NbAgRu [P63/mmc]
functional: MACE-MPA-0 (machine-learned potential)
volume per atom: 16.3 Å3/atom

trigonal Al3AgIrMo3 [P3m1, trigonal]
functional: r²SCAN+rVV10
volume per atom: 16.3 Å3/atom

cubic Cu2LaMg [Fm-3m, cubic], +3.6% biaxial strain in the (111) plane
functional: HSE06
volume per atom: 21.6 Å3/atom

Ni6HfAl [P-6m2]
functional: HSE06
volume per atom: 11.9 Å3/atom

AgCuGa2O4 [P-6m2], at 4.5 GPa
functional: r2SCAN
volume per atom: 11.1 Å3/atom

cubic SrCaSi [F-43m, cubic]
functional: r2SCAN
volume per atom: 33.9 Å3/atom
measured: SrCaSi (Pnma): volume 30.63 Å³/atom (diffraction)

In5NP2As2 [R3m], -0.8% biaxial strain in the (0001) plane
functional: MACE-MPA-0 (machine-learned potential)
volume per atom: 25.2 Å3/atom

tetragonal Mg4SiSn [P4/mmm, tetragonal]
functional: LDA
volume per atom: 22.9 Å3/atom

trigonal GaSrNaF6 [P312, trigonal]
functional: PET-MAD-S 1.6 (machine-learned potential)
volume per atom: 14.5 Å3/atom

Nb7Pt [P4/mmm]
functional: optB88-vdW
volume per atom: 17.9 Å3/atom

CoNiTe2O2 [P4mm], -2.4% biaxial strain in the (001) plane
functional: PBEsol
volume per atom: 17.0 Å3/atom

orthorhombic In2NaCl3 [Immm, orthorhombic]
functional: r2SCAN
volume per atom: 28.6 Å3/atom

Mg3PtGa3Ge2 [P-62m]
functional: HSE06
volume per atom: 17.7 Å3/atom

tetragonal In5PdSc [P4/mmm, tetragonal]
functional: PET-OMAD-S (machine-learned potential)
volume per atom: 21.8 Å3/atom

tetragonal Ga3Ni2Pt [P4/mmm, tetragonal]
functional: PET-OMat-S (machine-learned potential)
volume per atom: 13.4 Å3/atom

monoclinic ZrHf3Na2N6 [Cm, monoclinic]
functional: PBEsol
volume per atom: 12.5 Å3/atom